swedenborgite NaBe4SbO7: theory against experiment

Density
- calculated, r2SCAN meta-GGA: 4.29 g/cm³
- measured: 4.29 g/cm³ (swedenborgite)
- measured: 4.285 g/cm³ (swedenborgite, natural crystal, minor Ca, Mg, P)

Volume
- calculated, r2SCAN meta-GGA: 8.71 Å³/atom
- measured: 8.89 Å³/atom (diffraction)